Simulation summary

[mBJ] hexagonal Hf2N2Se (space group P63/mmc), under biaxial strain of +1.6% in the (0001) plane, other dimensions fixed: hole effective mass (harmonic mean over directions) = 0.482 m_e
[DFT-PBEsol] orthorhombic Al3Ni3Co2 (space group Amm2), under an applied pressure of 2.5 GPa: lattice parameter along the a axis = 3.716 Å, b-axis length = 7.356 Å, c-axis lattice parameter = 6.486 Å, crystallographic density Dx = 7.023 g/cm^3, mean nearest-neighbor separation = 2.407 Å, d_min(Ni–first shell) = 2.370 Å
[r2SCAN-L] tetragonal GeS2 (space group P41212): volume per atom = 23.7 Å³ per atom; vs expt.: GeS2 (I-42d): volume = 22.88 Å³/atom (diffraction)
[DFT-r2SCAN] orthorhombic MoKCsOF5 (space group Imm2), +1% (010) biaxial strain: volume per atom = 19.6 Å³ per atom
[OFR2] tetragonal CdHg2Te3 (space group I4/mmm) (remark: doubtful: it includes the strain energy of another functional's geometry): heat of formation = -0.16 eV per atom
[DFT-HSE06] FeSbO4 (space group I41md) (remark: doubtful: it includes the strain energy of another functional's geometry): heat of formation = -1.46 eV per atom
[DFT-PBEsol] cubic CuTa (space group Pm-3m): volume per atom = 14.7 Å³ per atom
[DFT-PBEsol] tetragonal Ga4Cu3PdBa2 (space group P-4m2): density of states within about 0.2 eV of the Fermi energy = 0.566 states/eV per atom, isotropic shear modulus μ (Hill approximation) = 14.59 GPa, Young's modulus (Voigt–Reuss–Hill average) = 40.51 GPa, elastic stiffness constant C11 = 109.6 GPa, elastic stiffness constant C12 = 27.95 GPa, elastic stiffness constant C13 = 49.32 GPa